First-principles data

With PET-OMat-S (machine-learned potential), we obtain for rhombohedral Mo1 N5 V4 in R$\bar{3}$m (under 8 GPa) an atomic volume of 9 Å³/atom. With GGA-PBEsol, we obtain for orthorhombic As1 O6 Pb2 Ta1 in Amm2 an atomic volume of 15 Å³/atom. With GGA-PBEsol, we obtain for hexagonal Co1 Mo1 Re6 in P$\bar{6}$m2 ((11$\bar{2}$0) biaxial strain, ε = +2%) an atomic volume of 14 Å³/atom. With SevenNet-0 (machine-learned potential), we obtain for WZ indium arsenide ((0001) biaxial strain, ε = -2%) an atomic volume of 29 Å³/atom. Measurements on unstrained InAs (F-43m) find a volume of 27.79 Å³/atom (diffraction). Calculations on cubic Ba2 O6 Sn1 Zr1 in Fm$\bar{3}$m with r²SCAN yield an atomic volume of 14 Å³/atom. Calculations on cubic Al2 Nb1 Ti1 in Fm$\bar{3}$m with optB88-vdW yield an atomic volume of 16 Å³/atom. Calculations on tetragonal diindium pentatelluride (In$_{2}$Te$_{5}$) in I4/m with AM05 yield an atomic volume of 35 Å³/atom. Experimentally, In2Te5 (C2/c) has a volume of 35.19 Å³/atom (diffraction). Calculations on tetragonal Hf3 N7 Si1 Zr3 in I4mm with GGA-PBE yield an atomic volume of 12 Å³/atom. Calculations on cubic Cs1 F6 K1 Pt1 in F$\bar{4}$3m with GGA-PBEsol yield an atomic volume of 18 Å³/atom. With PBE+D3(BJ), we obtain for monoclinic Bi1 Nb1 Te4 in P2$_{1}$/m (under 3 GPa) an atomic volume of 27 Å³/atom. Calculations on hexagonal N8 Pb3 Si3 in P$\bar{6}$ with MACE-MPA-0 (machine-learned potential) yield an atomic volume of 14 Å³/atom. With GGA-PBEsol, we obtain for trigonal Au2 Bi1 Ga1 O4 in P$\bar{3}$m1 an atomic volume of 14 Å³/atom. With PET-OMat-S (machine-learned potential), we obtain for trigonal C2 Si1 Ti1 in P3m1 ((0001) biaxial strain, ε = -1%) an atomic volume of 12 Å³/atom. Calculations on tetragonal Ba1 O6 Ru2 Sr1 in P4/mmm with SevenNet-l3i5 (machine-learned potential) yield an atomic volume of 13 Å³/atom. With GGA-PBE, we obtain for orthorhombic cadmium antimonide (CdSb) in Pbca an atomic volume of 30 Å³/atom. Measurements on it find a volume of 28.46 Å³/atom (diffraction). With revPBE, we obtain for monoclinic Mo2 Ta1 W1 in P2/m ((001) biaxial strain, ε = +1%) an atomic volume of 17 Å³/atom.